First-principles data

pyrochlore Gd₂Sn₂O₇, -1.5% equibiaxial strain in (001) by PBE -> maximum local spin moment 6.774 μB, strain energy 6.542 meV per atom, average in-plane stress (σxx + σyy)/2 (tensile > 0) -4.970 GPa; vs measured: unstrained Gd2Sn2O7 (pyrochlore, Fd-3m): ordered moment = 6 μB (for Gd, 0.1 K, powder neutron diffraction)
HMnO2 in Pnma, started as Pnma by PBEsol (remark: not the ground state) -> maximum local spin moment 3.675 μB, total energy with respect to the P21/c structure 2.43 meV per atom
CdMnTe₂ in Cmmm, -1% equibiaxial strain in (100) by HSE06 -> maximum local spin moment 4.568 μB
GdLuO3 in Pnma by PBE+U -> maximum local spin moment 6.840 μB